DFT results

[HSE06] WTi₂B₂ (P4/mbm) (remark: without LO-TO splitting): top optical phonon = 671 cm⁻¹
[r2SCAN+D3(BJ)] gamma-gallium selenide (R3m), +0.5% uniaxial strain along [11-20]: hole mass (harmonic mean over directions) = 0.311 m_e, energy relative to the unstrained cell = 0.156 meV/atom, uniaxial stress, positive in tension = 0.472 GPa [lab value: GaSe (phase not stated): hole mass = 0.5 m_e (density-of-states, approximate value, p-type, Hall constant)]
[SCAN] HfLi₂K₂Se₄ (C2/m): calculated band gap = 1.35 eV
[HSE06] Cd₄PbS₃Se₂ (C2/m): calculated band gap = 1.02 eV
[HSE06] wurtzite zinc telluride, +3% biaxial strain in the (11-20) plane: calculated band gap = 1.75 eV [lab value: ZnTe (P63mc): band gap = 2.3 eV (nanostructure, micro-photoluminescence of single nanowires at room temperature)]
[GW (G₀W₀@HSE06)] TlKO (C2/m), -3.6% uniaxial strain along [010], other dimensions held: calculated band gap = 2.39 eV
[HSE06+D3] NbTaI₆Br₂ (C2), +1.5% uniaxial strain along [010]: lattice constant a = 13.38 Å, lattice constant b = 7.635 Å, lattice constant c = 9.442 Å, density = 5.445 g/cm³, mean distance to the nearest neighbour = 2.674 Å, shortest distance from I to its first shell of neighbours = 2.676 Å
[r2SCAN] ordered Al₀.₆₂₅Ga₀.₃₇₅N (C222), +1.5% uniaxial strain along [100]: volume = 8.8 Å³ per atom
[PBEsol+D3(BJ)] Hg₇S₂Te₅ (R3m), at 0.5 GPa: calculated band gap = 0.00 eV
[MACE-MPA-0 (machine-learned potential)] Al₃AgNiPtZr₃ (P6̄2m): volume = 17.7 Å³ per atom
[PET-OMat-S (machine-learned potential)] SnNa₂Cl₄ (Cmmm), on the lattice of Na2SnBr4: bulk modulus = 7 GPa
[r2SCAN+rVV10] SiAsS₃ (C2/m): lattice constant a = 13.50 Å, lattice constant b = 3.458 Å, lattice constant c = 9.584 Å, density = 2.980 g/cm³, mean distance to the nearest neighbour = 2.212 Å, β of the conventional cell = 97.07 °
[LAK] Pb₃Hg₂S₄Se (I4̄m2) (remark: doubtful: it includes the strain energy of another functional's geometry): energy of formation = -0.34 eV per atom
[PBEsol] Cu₂SiSTe₂ (I4mm): energy of formation = 0.00 eV per atom
[PBEsol] AlCo₃ (P4/mmm): spin polarisation near the Fermi level = -60.93 %, largest spin moment on one atom = 1.697 μB
[PBEsol] Sn₂Pd₃Ni₃ (P2₁/m), +1.5% shear strain between [001] and [010]: calculated band gap = 0.00 eV
[MACE-MPA-0 (machine-learned potential)] AlFeLa₂O₆ (C2/m), +3% biaxial strain in the (001) plane: energy relative to the unstrained cell = 19.55 meV/atom, mean in-plane stress, positive in tension = 8.536 GPa
[r2SCAN+rVV10] Sn₃TaS₇Te (P3m1) (remark: doubtful: it includes the strain energy of another functional's geometry): energy of formation = -0.43 eV per atom
[r2SCAN] Li₉NS₃ (Pm3̄m): median energy of the optical transitions = 7.383 eV
[r2SCAN] Pt₄Ru₅ (I4/mmm), +1% uniaxial strain along [110]: density of states within about 0.2 eV of the Fermi level = 0.853 states/eV per atom, energy relative to the unstrained cell = 1.599 meV/atom, uniaxial stress, positive in tension = 3.572 GPa
[MACE-MPA-0 (machine-learned potential)] strontium orthoplumbate (P2₁/c): lowest optical phonon at the zone centre (negative if imaginary) = -82.05 cm⁻¹
[PBEsol] cubic perovskite NbBaO₃, at 12 GPa: density of states within about 0.2 eV of the Fermi level = 0.226 states/eV per atom
[PBEsol+D3(BJ)] SrBa₂S₃ (P3̄m1): mean electron mass = 0.39 electron masses
[r2SCAN] CrAlF6 (P4/mmm), spins 120° spiral: net moment = 0.00 μB per atom
[HSE06] Sc₂NaRbS₄ (P6̄m2): density = 3.042 g/cm³, mean distance to the nearest neighbour = 2.725 Å, lattice constant a = 3.797 Å, lattice constant c = 14.28 Å, mean distance from the Na site to its 6 nearest neighbours = 2.912 Å
[HSE12s] Ta₅C₃As₂ (R3̄m): volume = 13.3 Å³ per atom
[HISS] CrVNb₃N₅ (R3m): net moment = 0.44 μB per atom
[HSE06] TaLa₂NaO₆ (P2₁/c): shortest distance from O to its first shell of neighbours = 1.978 Å, longest distance from O to its first shell of neighbours = 2.000 Å
[PBEsol] ZrNiCuSi2 (I-4m2) (remark: without LO-TO splitting): top optical phonon = 514 cm⁻¹
[r2SCAN] Au₁₁Mn₃ (C2/m): net moment = 0.92 μB per atom
[MACE-MPA-0 (machine-learned potential)] AcLaBa₂O₄I₂ (Pm), Amm2 order with 53% unlike pairs: volume = 27.3 Å³ per atom
[r2SCAN] BaCa2Zn11 (Immm), +3.38% shear strain between [001] and [100]: density of states within about 0.4 eV of the Fermi level = 0.332 states/eV per atom, energy relative to the unstrained cell = 1.607 meV/atom, shear stress = 0.789 GPa